Simulation summary

* monoclinic Pd1 S4 Sn1 in C2/m: r2SCAN+rVV10 calculated widest gap near the Fermi level 0.677 eV, calculated gap between filled and empty levels 0.677 eV
* rhombohedral Cd4 Mg1 Te5 in R3m, substitutional bismuth impurity at the tellurium site (Bi$_{\mathrm{Te}}$) (site 4 of 5), site fraction 1/20: DFT-r2SCAN (remark: doubtful: the moment doesn't fit the electron count, so bands are partly filled on this k-mesh) calculated widest gap near the Fermi level 0.778 eV, calculated gap between filled and empty levels 0.000 eV
* orthorhombic Mg1 O2 Sn1 in Aem2, neutral interstitial copper atom (Cu$_{\mathrm{i}}$), 32-atom supercell: r2SCAN+D3(BJ) calculated widest gap near the Fermi level 0.919 eV, calculated gap between filled and empty levels 0.000 eV
* monoclinic bismuth selenide iodide (BiSeI) in P2$_1$/m, substitutional bromine impurity at the iodine site (Br$_{\mathrm{I}}$), site fraction 1/8: r2SCAN+D3(BJ) calculated widest gap near the Fermi level 1.598 eV, calculated gap between filled and empty levels 1.598 eV; vs experimental value: undoped BiSeI (Pnma): band gap = 1.31 eV (single crystal, optical measurement)